Crystal  Space group  Functional  Remark  Volume [Å³/atom]  measured
rubidium copper gold bromide Rb2CuAuBr6  I4/mmm, No. 139  PBEsol  -  30  -
sodium beryllium phosphide NaBe4P3  C2/m, No. 12  PBEsol  -  14  -
La2Rh2Au intermetallic  P4/mbm, No. 127  r2SCAN  -  22  -
Ba9Ga4 intermetallic  I4/m, No. 87  MACE-MPA-0 (machine-learned potential)  -  43  -
A15 Nb3Ga  -  PET-MAD-S 1.6 (machine-learned potential)  -  17  volume = 17.21 Å³/atom (diffraction)
Bi7SbS12  Pm, No. 6  r2SCAN+D3(BJ)  -  25  -
tetragonal LiYF4  -  HSE06  -  12  volume = 11.93 Å³/atom (diffraction)
BaSrAu4Al2Sn2  Imma, No. 74  MACE-MPA-0 (machine-learned potential)  -  25  -
Cd4SeTe3  Amm2  PBEsol  -  33  -
ZnAlAsS  R3m  r2SCAN  -  21  -
BeAg2GeTe4  Fmm2, No. 42  PET-OMat-S (machine-learned potential)  -  30  -
YNp3H8  Pm-3m  HSE06  doubtful: the cells may be in different spin or electronic states, so their differences needn't come from the stated change  13  -
TaTiCu3Ga intermetallic  Amm2, No. 38  HSE06  -  14  -
platinum selenide PtSe  Fm-3m, No. 225  r2SCAN  -  18  -
Sr3In4Ga2 intermetallic  C2/m, No. 12  MACE-MPA-0 (machine-learned potential)  -  29  -
BeZn3Te3S  R3m, No. 160  PBEsol  -  24  -
NiPt3Ag5 intermetallic  Imm2, No. 44  EAM (force field)  -  15  -
Ti2Zr2Se7Te  Pm, No. 6  rev-vdW-DF2  -  24  -
strontium copper manganese selenide SrCuMnSe3  P2_1/m, No. 11  r2SCAN  -  23  -
zirconium nickel indium antimonide Zr2Ni2InSb  I-42d, No. 122  PET-OMat-S (machine-learned potential)  -  19  -
MgHg4STe4  Cm  PET-MAD-S 1.6 (machine-learned potential)  -  33  -
CaTaPd6 intermetallic  P4/mmm, No. 123  PBEsol  -  16  -
hafnium telluride Hf2Te  C2/m, No. 12  PBEsol  -  23  -
rock-salt SnTe  Fm-3m, No. 225  HISS  -  32  volume = 31.11 Å³/atom (diffraction)